Simulation summary

| Formula | Space group | Case | Theory | Result | experiment |
|---|---|---|---|---|---|
| gamma-TaNO | - | uniaxial strain ε = -3% along [001] | PBEsol | computed smallest direct gap 2.378 eV | unstrained TaNO (C2/m): smallest direct gap 2.59 eV (powder, optical) |
| orthorhombic ordered Al0.75Ga0.25P0.25As0.25Sb0.5 | No. 38 | - | TM | hole mass (harmonic mean over directions) 0.200 m_e | - |
| rhombohedral Zr3Nb3N4 | No. 155 | - | PBEsol | resistivity at 300 K 105.2 μΩ cm | - |
| monoclinic ordered Mg0.75Zn0.25O | No. 12 | biaxial ε_∥ = +1.5%, (100) plane | PET-OMAD-S (machine-learned potential) | mean lattice thermal conductivity at 300 K 9.351 W/(m K); mean lattice thermal conductivity at 300 K with a single isotope of each element 9.589 W/(m K) | - |
| MoNiCu | I4mm | - | PBEsol | bulk modulus 224 GPa | - |
| tetragonal ordered Sc0.8Al0.2N | No. 87 | - | PBEsol | bulk modulus 218 GPa | - |
| rhombohedral Ag2CaSnCl6 | No. 146 | - | PBE0 | computed smallest direct gap 5.194 eV; shear modulus (Hill average) 7.01 GPa; Young's modulus (Hill average) 19.49 GPa; elastic constant C11 40.33 GPa; elastic constant C12 25.89 GPa; elastic constant C13 25.10 GPa | - |
| triclinic ScAl4Sb2P3 | No. 1 | - | r²SCAN | bulk modulus 68 GPa | - |